Computed values

Within DFT (LDA), Mg2PbSbBr3 in #123 (at 1 GPa) is found to have a D(E) averaged from about 0.2 eV below to about 0.2 eV above EF of 0.138 states/eV per atom.
TiMo in #221 was studied in DFT (PBEsol), where its D(E) averaged from about 0.2 eV below to about 0.2 eV above EF equals 1.691 states/eV per atom and its avg. Fermi velocity vF equals 4.262 10⁵ m/s.
Co4HfZrSi4 in #12 (+1.5% uniaxial strain parallel to [001]) was studied in DFT (PBE), where its D(E) averaged from about 0.2 eV below to about 0.2 eV above EF equals 0.557 states/eV per atom, its energy relative to the unstrained structure equals 2.261 meV atom⁻¹ and its uniaxial stress σ (positive in tension) equals 3.489 GPa.
Within DFT (PBE), Ag3Sb in #25 is found to have a D(E) averaged from about 0.2 eV below to about 0.2 eV above EF of 0.276 states/eV per atom.
anti-NiAs-type NbN was studied in DFT (LDA), where its D(E) averaged from about 0.2 eV below to about 0.2 eV above EF equals 0.313 states/eV per atom and its avg. Fermi velocity vF equals 4.129 10⁵ m/s.
Within DFT (PBEsol), Fe2Si in #194 is found to have a D(E) averaged from about 0.2 eV below to about 0.2 eV above EF of 0.986 states/eV per atom, a spin polarisation near the Fermi level of -38.25 % and a max. atomic spin moment ms of 2.027 μB.
When MnBi (P63/mmc) is measured, the ordered moment is 3.5 μB (single crystal, for Mn, 300 K, single-crystal neutron diffraction). MnBi in #194 was studied in DFT (PBEsol), where its D(E) averaged from about 0.2 eV below to about 0.2 eV above EF equals 0.493 states/eV per atom, its avg. Fermi velocity vF equals 5.479 10⁵ m/s, its spin polarisation near the Fermi level equals 5.56 % and its max. atomic spin moment ms equals 3.267 μB.
NbWS3Te in P3m1 (+1.5% biaxial strain in the (0001) plane) was studied in DFT (LDA), where its D(E) averaged from about 0.2 eV below to about 0.2 eV above EF equals 0.868 states/eV per atom.
BaPd2PAs in #123 (+1% equibiaxial strain in (001)) was studied in TPSS (remark: doubtful), where its D(E) averaged from about 0.2 eV below to about 0.2 eV above EF equals 0.372 states/eV per atom.
Li4Ag2ZnGe in #160 (+0.75% uniaxial strain parallel to [0001]) was studied in DFT (PBEsol), where its D(E) averaged from about 0.2 eV below to about 0.2 eV above EF equals 0.260 states/eV per atom, its energy relative to the unstrained structure equals 0.210 meV atom⁻¹ and its uniaxial stress σ (positive in tension) equals 0.760 GPa.
Within DFT (LDA), FeSe in #194 (at the lattice parameters of MnSe) is found to have a D(E) averaged from about 0.2 eV below to about 0.2 eV above EF of 1.615 states/eV per atom, an avg. Fermi velocity vF of 1.096 10⁵ m/s and a max. atomic spin moment ms of 3.080 μB.
Within DFT (LDA), AgBSi in #194 (at 7.5 GPa) is found to have a D(E) averaged from about 0.2 eV below to about 0.2 eV above EF of 0.146 states/eV per atom.
Within DFT (PBEsol), MoP in P-6m2 (+3.6% uniaxial strain along [11-20]) is found to have a D(E) averaged from about 0.2 eV below to about 0.2 eV above EF of 0.430 states/eV per atom, an avg. Fermi velocity vF of 5.762 10⁵ m/s, an energy relative to the unstrained structure of 15.35 meV atom⁻¹ and a uniaxial stress σ (positive in tension) of 9.123 GPa.
Ba2RuSnO6 in #225 was studied in DFT (PBE), where its D(E) averaged from about 0.2 eV below to about 0.2 eV above EF equals 0.448 states/eV per atom, its spin polarisation near the Fermi level equals -89.68 % and its max. atomic spin moment ms equals 1.549 μB.
A15 V3Si was studied in DFT (r2SCAN), where its D(E) averaged from about 0.2 eV below to about 0.2 eV above EF equals 1.423 states/eV per atom.
YbZn2Sb2 in #164 (at the lattice parameters of YbMg2Sb2) was studied in DFT (PBEsol), where its D(E) averaged from about 0.2 eV below to about 0.2 eV above EF equals 0.091 states/eV per atom, its Hill-averaged shear modulus GH equals 18.23 GPa, its VRH-averaged elastic modulus E equals 45.16 GPa, its elastic stiffness c11 equals 61.35 GPa, its elastic stiffness c12 equals 12.56 GPa and its elastic stiffness c13 equals 15.33 GPa.
Within DFT (PBE), ScAl2As3 in #187 is found to have a D(E) averaged from about 0.2 eV below to about 0.2 eV above EF of 0.228 states/eV per atom.
Within DFT (PBEsol), PdRu in #123 is found to have a D(E) averaged from about 0.2 eV below to about 0.2 eV above EF of 1.477 states/eV per atom, an avg. Fermi velocity vF of 4.110 10⁵ m/s, a Hill-averaged shear modulus GH of 127.6 GPa, a VRH-averaged elastic modulus E of 331.0 GPa, an elastic stiffness c11 of 432.2 GPa and an elastic stiffness c12 of 182.8 GPa.
Within DFT (PBE), a 2D form of MnBiGaTe4 is found to have a D(E) averaged from about 0.2 eV below to about 0.2 eV above EF of 0.365 states/eV per atom, a spin polarisation near the Fermi level of 3.96 % and a max. atomic spin moment ms of 3.995 μB.
TeSe in #123 (-1.5% uniaxial strain parallel to [110]) was studied in PBEsol+SOC, where its D(E) averaged from about 0.2 eV below to about 0.2 eV above EF equals 0.539 states/eV per atom, its avg. Fermi velocity vF equals 13.58 10⁵ m/s, its energy relative to the unstrained structure equals 1.635 meV atom⁻¹ and its uniaxial stress σ (positive in tension) equals -1.467 GPa.
Within DFT (LDA), B2 AuZn in Pm-3m is found to have a D(E) averaged from about 0.2 eV below to about 0.2 eV above EF of 0.228 states/eV per atom and an avg. Fermi velocity vF of 14.91 10⁵ m/s.
V2O2Te in #109 (at 5 GPa) was studied in SCAN, where its D(E) averaged from about 0.2 eV below to about 0.2 eV above EF equals 0.529 states/eV per atom, its spin polarisation near the Fermi level equals 74.43 % and its max. atomic spin moment ms equals 1.479 μB.
Hf3Ge2 in #127 was studied in rSCAN, where its D(E) averaged from about 0.2 eV below to about 0.2 eV above EF equals 0.611 states/eV per atom.
CrPtSe4 in #164 was studied in DFT (LDA), where its D(E) averaged from about 0.2 eV below to about 0.2 eV above EF equals 0.400 states/eV per atom, its spin polarisation near the Fermi level equals 62.32 % and its max. atomic spin moment ms equals 2.504 μB.
rock-salt AlAs (+1.5% equibiaxial strain in (001)) was studied in LAK, where its D(E) averaged from about 0.2 eV below to about 0.2 eV above EF equals 0.367 states/eV per atom, its avg. Fermi velocity vF equals 7.262 10⁵ m/s, its energy relative to the unstrained structure equals 5.109 meV atom⁻¹ and its average in-plane stress (σxx + σyy)/2 (tensile > 0) equals 2.839 GPa.
Sr2TiMoO6 in #87 (+1% equibiaxial strain in (110)) was studied in DFT (PBEsol), where its D(E) averaged from about 0.2 eV below to about 0.2 eV above EF equals 0.326 states/eV per atom, its max. atomic spin moment ms equals 0.000 μB, its energy relative to the unstrained structure equals 3.106 meV atom⁻¹ and its average in-plane stress (σxx + σyy)/2 (tensile > 0) equals 3.972 GPa.
Within DFT (PBEsol), Sn3C2Ge in #119 is found to have a D(E) averaged from about 0.2 eV below to about 0.2 eV above EF of 0.134 states/eV per atom.
Within DFT (r2SCAN), Ir2Ni2GeSi in #156 is found to have a D(E) averaged from about 0.2 eV below to about 0.2 eV above EF of 0.566 states/eV per atom.
Within DFT (r2SCAN), NbCd in Pmma (-0.5% biaxial strain in the (001) plane) is found to have a D(E) averaged from about 0.2 eV below to about 0.2 eV above EF of 0.713 states/eV per atom, an avg. Fermi velocity vF of 4.145 10⁵ m/s, an energy relative to the unstrained structure of 0.970 meV atom⁻¹ and an average in-plane stress (σxx + σyy)/2 (tensile > 0) of -1.294 GPa.
Within DFT (r2SCAN), Ga2AlPSb2 in #156 (+0.75% equibiaxial strain in (0001)) is found to have a D(E) averaged from about 0.2 eV below to about 0.2 eV above EF of 0.031 states/eV per atom, an energy relative to the unstrained structure of 1.148 meV atom⁻¹ and an average in-plane stress (σxx + σyy)/2 (tensile > 0) of 0.969 GPa.
Within DFT (PBE), WNb in #221 (at 8 GPa) is found to have a D(E) averaged from about 0.2 eV below to about 0.2 eV above EF of 0.569 states/eV per atom and an avg. Fermi velocity vF of 8.387 10⁵ m/s.
ThRu2Ge2 in #139 was studied in DFT (PBEsol), where its D(E) averaged from about 0.2 eV below to about 0.2 eV above EF equals 0.493 states/eV per atom, its Hill-averaged shear modulus GH equals 75.80 GPa, its VRH-averaged elastic modulus E equals 197.8 GPa, its elastic stiffness c11 equals 250.8 GPa, its elastic stiffness c12 equals 149.4 GPa and its elastic stiffness c13 equals 114.4 GPa.